When monoclinic PbGe2Cl6 in No. 12 is calculated with r2SCAN+rVV10, the cell parameter a is 12.96 Å, the cell length b is 7.757 Å, the c lattice constant is 5.890 Å, the volumetric mass density is 3.349 g cm⁻³, the mean NN distance is 2.402 Å and the conventional-cell β is 108.9 °.
When orthorhombic Ni2Si is calculated with mBEEF, the near-Fermi-level density of states (DOS, window half-width ≈ 0.4 eV) is 0.392 states/eV per atom.
Experiment gives NiTa2 (I4/mcm) a = 6.216, c = 4.872 Å (diffraction). We ran r2SCAN meta-GGA on CuAl2-type NiTa2 and found that its cell parameter a is 6.195 Å, its c lattice constant is 4.842 Å, its volumetric mass density is 15.04 g cm⁻³ and its mean NN distance is 2.558 Å.
When rhombohedral ordered InAs0.4Sb0.6 in No. 166 is calculated with PET-OMAD-S (machine-learned potential), the B_0 is 56 GPa.
We ran SevenNet-l3i5 (machine-learned potential) on tetragonal In3NaP2Te2 in No. 115 (remark: without LO-TO splitting) and found that its highest phonon wavenumber at q = 0 (without LO–TO splitting) is 318 1/cm.
We ran HSE06+D3(BJ) on NbSnPtSe6 in R3 (at 1 GPa) and found that its near-Fermi-level density of states (DOS, window half-width ≈ 0.2 eV) is 0.268 states/eV per atom.
When rhombohedral GaZnScO4 in No. 160 is calculated with r2SCAN meta-GGA, the V/N is 11.4 Å³/atom.
When Nb4CoPt3Al4 in Pm is calculated with MACE-MPA-0 (machine-learned potential), the V/N is 15.7 Å³/atom.
When triclinic C14H12F12I2N2 in No. 2 (pressure: 6 GPa) is calculated with PET-MAD-S 1.6+D3(BJ) (machine-learned potential), the min. optical phonon freq. at Γ (imag. as negative) is 53.09 1/cm.
When cubic Pt3NiSi8 in No. 221 (-1.2% biaxial strain parallel to (110)) is calculated with GGA-PBEsol, the theoretical band-gap energy is 0.00 eV.
We ran GGA-PBEsol on cubic TaBiSr2O6 in No. 225 and found that its min. optical phonon freq. at Γ (imag. as negative) is -206.4 1/cm.
When tetragonal ordered Hf0.5Zr0.5NiSi2 in No. 99 (pressure: 4 GPa) is calculated with GGA-PBEsol, the V/N is 14.3 Å³/atom.
When orthorhombic Ag3Cd in No. 62 is calculated with SOGGA, the V/N is 17.1 Å³/atom.
We ran BLYP+D3 on Se2Te in C2 and found that its hole eff. mass (directional harmonic avg.) is 0.218 m0, its Hill-averaged shear modulus G_H is 12.17 GPa, its VRH Young's modulus is 29.34 GPa and its Poisson's ratio (Hill) is 0.205.
We ran HSE06+D3 on orthorhombic CTe2 in No. 60 ((001) in-plane biaxial strain of +2.4%, no out-of-plane cell relaxation) (remark: doubtful) and found that its electron effective mass is 0.82 m0.
When tetragonal GaAlSSe2 in No. 78 is calculated with PET-OMat-S (machine-learned potential), the V/N is 28.5 Å³/atom.
Experimentally, MgTe (P63mc) at ambient pressure has a volume of 32.42 Å³/atom (diffraction). When zinc-blende MgTe (pressure: 1.5 GPa) is calculated with r2SCAN meta-GGA, the V/N is 32.5 Å³/atom.
When WMo2Te6 in P-6m2 is calculated with PBEsol+DMFT, the maximum dynamically screened moment of a d shell in the paramagnetic state is 0.000 μ_B and the instantaneous d-shell moment (maximum over sites) is 1.786 μ_B.
When orthorhombic MnPdCa in No. 74 is calculated with HISS (remark: not the ground state), the magnetic moment is 1.44 μ_B/atom.
We ran r2SCAN meta-GGA on orthorhombic Ba4O2TeSe in No. 38 and found that its 50th-percentile optical transition energy is 5.963 eV.
In the lab, unstrained CdS (F-43m) shows a volume of 24.81 Å³/atom (diffraction). When rock-salt CdS (-3% biaxial strain parallel to (110)) is calculated with r2SCAN meta-GGA, the V/N is 19.7 Å³/atom.
We ran r2SCAN meta-GGA on tetragonal CoScC2 in No. 129 and found that its reflectivity at 589 nm is 51.97 %, its index of refraction at 589 nm is 2.822 and its index of refraction at 193 nm is 1.592.
When monoclinic Pb2FeMn3F12 in No. 5 is calculated with r2SCAN meta-GGA, the average of the 6 shortest interatomic distances from the Pb site is 2.481 Å.
When tetragonal Al7MgCaSr in No. 115 is calculated with r2SCAN meta-GGA, the V/N is 22.2 Å³/atom.